crystal & symmetry & case & experimental value & theory & remark & result \\
\hline
NaNbSe3 & R3c & - & - & MACE-MPA-0+D3(BJ) (machine-learned potential) & without LO-TO splitting & top optical phonon 255 cm⁻¹ \\
Mo4SSe7 & P3m1 & - & - & r2SCAN+D3(BJ) & - & theoretical band gap 0.7 eV \\
Sr4CoWO8 & Cmmm & - & - & PBE+U & - & net moment 0.2 μB per atom \\
Li2PtF6 & P42/mnm & +1% biaxial strain in the (001) plane & - & DFT (PBE) & doubtful & hole mass (harmonic mean over directions) 7.725 m_e \\
NbWO4 & Cmmm & +3% biaxial strain in the (001) plane, other dimensions held & - & DFT (PBE) & - & mean distance to the nearest neighbour 2.053 Å; shortest distance from Nb to its first shell of neighbours 2.128 Å; longest distance from Nb to its first shell of neighbours 2.129 Å \\
HfZrF8 & P2 & - & - & optB88-vdW & - & theoretical band gap 5.8 eV \\
Ti4MoAl3 & Cm & -3% biaxial strain in the (100) plane & - & r2SCAN meta-GGA & - & energy relative to the unstrained cell 20.87 meV/atom; mean in-plane stress, positive in tension -6.042 GPa \\
SnSiO4 & C2 & - & - & RPBE & doubtful: it includes the strain energy of another functional's geometry & energy of formation -1.8 eV per atom \\
GaTe & - & two-dimensional structure, -0.5% biaxial strain in its plane & - & DFT (PBEsol) & - & hole mass (harmonic mean over directions) 0.322 m_e; energy relative to the unstrained cell 0.470 meV/atom; mean in-plane stress, positive in tension -0.281 N/m \\
CaSnO3 & R-3 & at 3 GPa & CaSnO3 (R-3) at ambient pressure: a = 5.487, c = 15.287 Å (diffraction); CaSnO3 (perovskite type, Pnma) at ambient pressure: density 5.572 g/cm³ (X-ray cell volume) & DFT (PBEsol) & - & lattice constant a 5.472 Å; lattice constant c 15.07 Å; density 5.273 g/cm³; mean distance to the nearest neighbour 2.090 Å \\
MnZrO3 & R3c & - & - & MACE-MPA-0 (machine-learned potential) & not the ground state & volume 13 Å³ per atom \\
ScTi3N4 & Pm-3m & - & - & PET-OMAD-S (machine-learned potential) & - & longitudinal speed of sound in a polycrystal 9.601 km/s; transverse speed of sound in a polycrystal 5.858 km/s; elastic Debye temperature 904.7 K \\
Hf3C2 & P63/mmc & at 1.5 GPa & - & r2SCAN meta-GGA & - & lattice constant a 3.258 Å; lattice constant c 16.25 Å; density 12.45 g/cm³; mean distance to the nearest neighbour 2.232 Å; shortest distance from Hf to its first shell of neighbours 2.206 Å; longest distance from Hf to its first shell of neighbours 2.335 Å \\
Rb2MgZnF6 & P4/mmm & - & - & DFT (PBEsol) & doubtful & hole mass (harmonic mean over directions) 1.167 m_e \\
NbMoSe2Te2 & P-6m2 & - & - & DFT-LDA & - & density of states within about 0.2 eV of the Fermi level 0.587 states/eV per atom \\
Sn7Se6Te & C2/m & - & - & PET-OMat-S (machine-learned potential) & - & energy of formation -0.4 eV per atom \\
β-Si3N4 & P63/m & +2.25% uniaxial strain along [0001], other dimensions held & - & DFT (PBE) & - & lowest optical phonon at the zone centre (negative if imaginary) 174.6 cm⁻¹ \\
ZrPt3Si3Ge & Pm & - & - & LAK & doubtful: it includes the strain energy of another functional's geometry & energy of formation -0.4 eV per atom \\
FeB-type TiSi & Pnma & - & - & DFT (PBEsol) & - & density of states within about 0.2 eV of the Fermi level 0.311 states/eV per atom \\
LiNiPtO4 & Pmc21 & - & - & r2SCAN meta-GGA & - & net moment 0.3 μB per atom \\
tetragonal SrTiO3 & I4/mcm & - & volume 11.84 Å³/atom (diffraction) & rigid-ion Morse (force field) & doubtful & volume 12 Å³ per atom \\
Sn2GeTe3 & P-3m1 & +5.4% shear strain between [1-100] and [11-20] & - & CHGNet 0.3.0 (machine-learned potential) & - & energy relative to the unstrained cell 0.736 meV/atom; shear stress 0.125 GPa \\
Pt3Cd3In2 & Pmm2 & -0.5% uniaxial strain along [010] & - & DFT (PBE) & - & density of states within about 0.2 eV of the Fermi level 0.423 states/eV per atom; energy relative to the unstrained cell 0.119 meV/atom; uniaxial stress, positive in tension -0.183 GPa \\
rock-salt SrSe & - & -2.4% uniaxial strain along [001] & unstrained SrSe (Fm-3m): band gap 3.81 eV (single crystal, optical spectra) & GW (G₀W₀@PBE) & - & theoretical band gap 3.4 eV \\
AlB3P4 & P-43m & +0.5% uniaxial strain along [111] & - & GFN1-xTB (tight binding) & - & energy relative to the unstrained cell 0.236 meV/atom; uniaxial stress, positive in tension 1.060 GPa \\
As2YB3N6 & P3m1 & - & - & GFN1-xTB (tight binding) & doubtful: it relaxed to a cell whose proportions differ from the given one's by over 8% & volume 11 Å³ per atom \\
Ca5Mn4O9 & Cm & - & - & r2SCAN meta-GGA & - & net moment 0.0 μB per atom \\
WTiSSe3 & P3m1 & - & - & GFN1-xTB (tight binding) & - & lowest optical phonon at the zone centre (negative if imaginary) 11.72 cm⁻¹ \\
Pb2CuH6 & I4/mmm & - & - & DFT (PBEsol) & - & density of states at the Fermi level 0.148 states/eV per atom \\
MoSnS4 & P-4m2 & - & - & DFT-LDA & - & volume 19 Å³ per atom \\
wurtzite AlSb & - & - & AlSb (F-43m): electronic permittivity 10.24 & DFT (PBE) & doubtful & mean electronic relative permittivity 11.74 \\
anosovite-type Ta3N5 & - & -3% biaxial strain in the (001) plane, other dimensions held & - & HSE06@PBE & - & theoretical smallest direct gap 2.653 eV \\